First-principles data

[HSE06] WMoS4 [P-6m2], under +2% of biaxial strain in the (0001) plane: computed widest gap near the Fermi level = 1.103 eV, computed gap between filled and empty levels = 1.103 eV [experimental value: unstrained WMoS4 (alloy, P63/mmc): band gap 1.4 eV (photoluminescence at ambient conditions)]
[HSE06@PBE] Al4P3As [Cm], (010) surface, 5.9 Å film: computed band gap = 1.09 eV
[PBEsol] Ba4Ti2PtO10 [Cmce], neutral missing O atom (v(O)) (next to 2 Ti), 34-atom host supercell (remark: doubtful: the moment doesn't fit the electron count, so bands are partly filled on this k-mesh): net spin moment of the cell = 1.806 μB, largest spin moment on one atom = 0.241 μB
[LDA] ZrTiPt2Si2 [Pmn21], (100) surface, 5.8 Å film (remark: doubtful: it includes the strain energy of another functional's geometry): surface energy = 2.72 J/m²
[PBE] rutile-type SiO2(110) surface, 11.9 Å slab (remark: doubtful: it includes the strain energy of another functional's geometry): surface energy = 1.03 J/m² [experimental value: SiO2 (amorphous, fused silica): mean surface energy 0.3 J/m² (approximate, solid-vapour)]
[HSE06] ScCu2InO4 [P-3m1], under -1% of biaxial strain in the (0001) plane: computed widest gap near the Fermi level = 2.216 eV, computed gap between filled and empty levels = 2.216 eV
[PET-OMat-S (machine-learned potential)] CdZnSeTe(11-20) surface [P3m1], 4.4 Å slab: surface energy = 0.18 J/m²
[LDA] pyrite-type NiS2 [Pa-3]: density of states within about 0.4 eV of the Fermi level = 0.692 states/eV per atom